Calculated properties

1. cubic Co₃O₄: r²SCANh (remark: without LO-TO splitting) top optical phonon 721 cm⁻¹ [lab value: highest zone-centre phonon 690 cm⁻¹ (roughly, at room temperature, by Raman scattering, on a polycrystal)]
2. 3R-CrCuO₂: RPBE (remark: without LO-TO splitting) top optical phonon 628 cm⁻¹ [lab value: highest zone-centre phonon 702.7 cm⁻¹ (3-layer polytype, powder, Raman)]
3. ordered chalcopyrite SnZnP₂: HSE06+D3 (remark: without LO-TO splitting) top optical phonon 379 cm⁻¹
4. zinc-blende InAs (F-43m): r²SCAN0 (remark: without LO-TO splitting) top optical phonon 219 cm⁻¹ [lab value: highest zone-centre phonon 214.8 cm⁻¹]
5. Be (P63/mmc): AM05 (remark: without LO-TO splitting) top optical phonon 711 cm⁻¹
6. 3C-SiC (F-43m): vdW-DF2 (remark: without LO-TO splitting) top optical phonon 749 cm⁻¹ [lab value: highest zone-centre phonon 797.5 cm⁻¹ (3C (zinc blende), 292 K, FTIR reflectance)]
7. 413 MAX phase Ti₄AlN₃: rev-vdW-DF2 (remark: without LO-TO splitting) top optical phonon 611 cm⁻¹ [lab value: highest zone-centre phonon 592 cm⁻¹ (300 K, Raman scattering)]
8. SiP2O7 (Pa-3): AM05 (remark: without LO-TO splitting) top optical phonon 1331 cm⁻¹ [lab value: highest zone-centre phonon 1234 cm⁻¹ (cubic, polycrystal, Ag mode, Raman spectroscopy)]
9. rock-salt CaS (Fm-3m): HSE06+D3 (remark: without LO-TO splitting) top optical phonon 249 cm⁻¹ [lab value: highest zone-centre phonon 229 cm⁻¹ (single crystal, infrared reflection)]
10. zinc-blende ZnS (F-43m): HSE06 (remark: without LO-TO splitting) top optical phonon 271 cm⁻¹ [lab value: highest zone-centre phonon 277 cm⁻¹ (Raman scattering at room temperature)]
11. zircon-type VYO₄: BLYP (remark: without LO-TO splitting) top optical phonon 858 cm⁻¹ [lab value: highest zone-centre phonon 891.1 cm⁻¹ (Raman)]
12. kyawthuite (BiSbO₄) (C2/c): HSEsol (remark: without LO-TO splitting) top optical phonon 813 cm⁻¹ [lab value: highest zone-centre phonon 783 cm⁻¹ (powder, Raman)]